Calculated properties

According to WC, monoclinic In<sub>3</sub>Li<sub>5</sub>O<sub>4</sub> (C2/m) has an average volume per atom of 14.9 A^3/atom.

According to DFT (PBEsol), rhombohedral Al<sub>2</sub>PSb (R-3m) has an average volume per atom of 19.3 A^3/atom.

According to PET-OMAD-S (machine-learned potential), rhombohedral CdO<sub>6</sub>Sn<sub>2</sub>Zn (R3) (-1.5% uniaxial strain along [11-20]) has an average volume per atom of 12.1 A^3/atom.

According to DFT (PBEsol), tetragonal Bi<sub>2</sub>O<sub>2</sub>Se (I4/mmm) has an average volume per atom of 18.8 A^3/atom. In experiments on it, the volume is 18.49 Å³/atom (diffraction).

According to DFT-LDA, rock-salt YN (Fm-3m) (-3% uniaxial strain along [110]) has an average volume per atom of 13.7 A^3/atom. In experiments on unstrained YN (Fm-3m), the volume is 14.50 Å³/atom (diffraction).

At the DFT (PBEsol) level, tetragonal Fe<sub>3</sub>Mn<sub>3</sub>Ni<sub>4</sub> (P4/mmm) (+2.4% uniaxial strain along [110]) (remark: doubtful) shows an average volume per atom of 10.6 A^3/atom.

According to DFT (PBEsol), LiCuVO4 (Imma) (-1.5% biaxial strain in the (010) plane) has an average volume per atom of 9.9 A^3/atom. As measured, unstrained LiCuVO4 (Imma) has a volume of 10.29 Å³/atom (diffraction).

At the DFT (PBE) level, Sm4ScCo5Ge5 (R3m) shows an average volume per atom of 20.2 A^3/atom.

According to DFT (PBEsol), Hg-1223 (Ba<sub>2</sub>Ca<sub>2</sub>Cu<sub>3</sub>HgO<sub>8</sub>) (-1.5% biaxial strain in the (100) plane) has an average volume per atom of 14.4 A^3/atom.

According to DFT (PBEsol), monoclinic Ge<sub>2</sub>NiPd<sub>3</sub>Si<sub>2</sub> (Pm) has an average volume per atom of 14.6 A^3/atom.

According to PBE+U, monoclinic Gd<sub>2</sub>P<sub>3</sub>Zn<sub>2</sub> (C2/m) has an average volume per atom of 19.9 A^3/atom.

According to SevenNet-0 (machine-learned potential), BC8 Ge (at 2 GPa) has an average volume per atom of 21.1 A^3/atom. Measurements on Ge (Fd-3m) at ambient pressure find a volume of 22.64 Å³/atom (298 K, diffraction).

At the PET-OMat-S (machine-learned potential) level, cubic CoO<sub>4</sub>Ru<sub>2</sub> (Fd-3m) shows an average volume per atom of 11.2 A^3/atom.

At the DFT (PBEsol) level, Ba3SrTaNbSe9 (P3m1) shows an average volume per atom of 30.5 A^3/atom.

According to SevenNet-l3i5 (machine-learned potential), monoclinic Al<sub>2</sub>Ga<sub>3</sub>InN<sub>6</sub> (Pm) (+1% uniaxial strain along [010]) has an average volume per atom of 12.1 A^3/atom.

According to MACE-MPA-0 (machine-learned potential), monoclinic BiSb (P2<sub>1</sub>/m) (-1% uniaxial strain along [001]) has an average volume per atom of 34.7 A^3/atom.

According to DFT (PBE), InAlBi2 (R-3m) (uniaxial [0001] strain of -1.5%) has an average volume per atom of 29.2 A^3/atom.

According to r2SCAN+rVV10, HfSiO4 (P-6m2) (-1.5% biaxial strain in the (0001) plane) has an average volume per atom of 22.5 A^3/atom. Experimentally, unstrained HfSiO4 (I41/amd) has a volume of 10.73 Å³/atom (diffraction).

At the Stillinger-Weber (force field) level, cubic CdSe (F-43m) (+0.75% biaxial strain in the (111) plane) shows an average volume per atom of 28.0 A^3/atom. Experimentally, unstrained CdSe (P63mc) has a volume of 28.05 Å³/atom (diffraction).

According to MACE-MPA-0 (machine-learned potential), monoclinic BiLiO<sub>3</sub> (C2/m) has an average volume per atom of 14.1 A^3/atom.

At the r2SCAN meta-GGA level, tetragonal O<sub>3</sub>PbSr (I4/mcm) shows an average volume per atom of 14.9 A^3/atom. Experimentally, O3PbSr (Pnma) has a volume of 14.54 Å³/atom (diffraction).

According to DFT (PBEsol), monoclinic Pb<sub>2</sub>S<sub>3</sub>Se<sub>3</sub>Sn<sub>4</sub> (P2/m) has an average volume per atom of 25.7 A^3/atom.

According to WC, orthorhombic AlN<sub>5</sub>Sc<sub>4</sub> (Immm) (+3% biaxial strain in the (001) plane) has an average volume per atom of 11.2 A^3/atom.

According to DFT (PBE), rhombohedral NiPtSn<sub>2</sub>Zr<sub>2</sub> (R3m) (+1.5% uniaxial strain along [1-100]) has an average volume per atom of 20.9 A^3/atom.

According to r2SCAN meta-GGA, orthorhombic Ag<sub>5</sub>CuSn<sub>2</sub> (Pmm2) (-1% uniaxial strain along [010]) has an average volume per atom of 18.0 A^3/atom.

According to SCAN, monoclinic Al<sub>2</sub>NiPt (P2<sub>1</sub>) (-0.8% biaxial strain in the (010) plane) has an average volume per atom of 12.9 A^3/atom.

At the PET-OMat-S (machine-learned potential) level, orthorhombic LiS<sub>2</sub>Sb (Pmmm) (at 4 GPa) shows an average volume per atom of 21.1 A^3/atom.

According to DFT-LDA, tetragonal Ag<sub>4</sub>Na<sub>4</sub>SSe<sub>2</sub>Te (I4mm) (+0.8% uniaxial strain along [100]) has an average volume per atom of 20.6 A^3/atom.

At the vdW-DF2 level, TaTe2 (R-3m) shows an average volume per atom of 31.6 A^3/atom. Experiment gives TaTe2 (C2/m) a volume of 26.32 Å³/atom (diffraction).

According to EAM (force field), hcp Ni (-1.5% biaxial strain in the (0001) plane) has an average volume per atom of 10.6 A^3/atom. Measurements on unstrained Ni (Fm-3m) find a volume of 10.94 Å³/atom (diffraction).

At the MACE-MPA-0 (machine-learned potential) level, monoclinic O<sub>9</sub>Pb<sub>3</sub>SnTi<sub>2</sub> (Cm) (+0.75% biaxial strain in the (001) plane) shows an average volume per atom of 14.9 A^3/atom.

At the WC level, trigonal MoN<sub>2</sub>Zr (P-3m1) shows an average volume per atom of 11.0 A^3/atom.